{"formula": "HgS", "sg": "P4₂/mnm, no. 136", "xc": "PET-OMat-S (machine-learned potential)", "V/N [Å³ per atom]": 28, "experiment": "HgS (F-43m): volume = 25.05 Å³/atom (diffraction)"}
{"formula": "K₂TaBr₆", "sg": "Fm3̄m, no. 225", "case": "biaxially strained by -1.5% in the (001) plane", "xc": "DFT (PBEsol)", "density of states within about 0.2 eV of the Fermi energy [states/eV per atom]": 0.852, "elastic strain energy [meV atom⁻¹]": 1.066, "mean in-plane stress (negative in compression) [GPa]": -0.379}
{"formula": "ordered K₂CuAs₀.₅Sb₀.₅", "sg": "Amm2, no. 38", "case": "-1% strain applied along the [100] axis", "xc": "r2SCAN meta-GGA", "me* [m_e]": 0.39}
{"formula": "AuSb₃O₆", "sg": "P2/m, no. 10", "case": "P = 10 GPa", "xc": "r2SCAN meta-GGA", "V/N [Å³ per atom]": 14}
{"formula": "Cu2ZnSnO4", "sg": "P-1", "case": "P-1 order", "xc": "HSE06 hybrid DFT", "E_f [eV/atom]": -1.2}
{"formula": "La₂Pt₃ZnSn₄", "sg": "P4̄m2, no. 115", "case": "biaxially strained by +1.5% in the (001) plane", "xc": "OFR2", "density of states within about 0.2 eV of the Fermi energy [states/eV per atom]": 0.426}
{"formula": "Ti₂MoCo₆Ni₃", "sg": "R3m, no. 160", "xc": "DFT (PBEsol)", "single-crystal elastic constant C33 [GPa]": 467.4, "single-crystal elastic constant C44 [GPa]": 109.1, "Poisson's ratio (Voigt–Reuss–Hill average)": 0.285, "aggregate compressional wave velocity VP [km s⁻¹]": 6.793, "transverse elastic wave velocity in the polycrystal [km s⁻¹]": 3.726, "θD from the mean sound velocity [K]": 554.2}
{"formula": "CaInF₆", "sg": "Fm3̄m, no. 225", "case": "biaxially strained by -3% in the (001) plane", "xc": "r2SCAN meta-GGA", "calculated Eg [eV]": 0.0}
{"formula": "Au2Pt7", "sg": "P-31m", "xc": "r²SCAN+rVV10", "E_f [eV/atom]": 0.0}
{"formula": "NaAg₂AlBr₆", "sg": "Fm3̄m, no. 225", "xc": "HSE06 hybrid DFT", "E_f [eV/atom]": -0.8}
{"formula": "ordered TlBr₀.₈I₀.₂", "sg": "C2/m, no. 12", "xc": "HSE06 hybrid DFT", "calculated smallest valence-to-conduction band gap at the same k-point [eV]": 2.848}
{"formula": "NbMo3S7Se", "sg": "P3m1", "xc": "r²SCAN+D3(BJ)", "mass per unit volume [g/cm^3]": 5.101, "mean nearest-neighbour (NN) spacing [Å]": 2.429, "unit cell dimension a [Å]": 3.226, "c-axis length [Å]": 24.71, "average Nb-site bond length (6 nearest neighbors) [Å]": 2.448}